First-principles data

At the HSE06 level, HfRhNiZn (No. 119) shows a density of states within about 0.2 eV of the Fermi level of 0.268 states/eV per atom, a mean Fermi velocity of 7.326 10⁵ m/s, a shear modulus (Hill average) of 65.98 GPa, a Young's modulus (Hill average) of 176.0 GPa, an elastic constant C11 of 219.4 GPa and an elastic constant C12 of 147.0 GPa. At the HSE06 level, CoCuAl2 (No. 225) shows a calculated band gap of 0.00 eV. According to HSE06, Ta2Pb (No. 139) (-1.2% biaxial strain in the (110) plane) (remark: without LO-TO splitting) has a top optical phonon of 172 cm-1. At the r²SCAN level, LaZr2Ni (No. 123) shows an energy of formation of -0.03 eV/atom. At the HSE06 level, hexagonal close-packed Lu (+3% biaxial strain in the (11-20) plane) shows a volume of 31.8 Å³/atom. As measured, unstrained Lu (P63/mmc) has a volume of 29.50 Å³/atom (diffraction). At the SevenNet-l3i5 (machine-learned potential) level, SrSnSb2O8 (No. 12) shows an energy of formation of -1.60 eV/atom. According to rVV10, PtBr2ClI (No. 12) has a hole mass (harmonic mean over directions) of 1.291 m_e, a shear modulus (Hill average) of 12.85 GPa, a Young's modulus (Hill average) of 33.52 GPa, a highest zone-centre vibration of the computed cell of 259.9 cm⁻¹, an energy of mixing from PtCl3I and PtBr3I in the C2/m structure of 8.564 meV/atom and a Poisson's ratio (Hill average) of 0.304. At the GGA-PBEsol level, V2NiPt2Pd (Pmm2) shows a longitudinal speed of sound in a polycrystal of 5.421 km/s, a transverse speed of sound in a polycrystal of 2.844 km/s and an elastic Debye temperature of 399.1 K.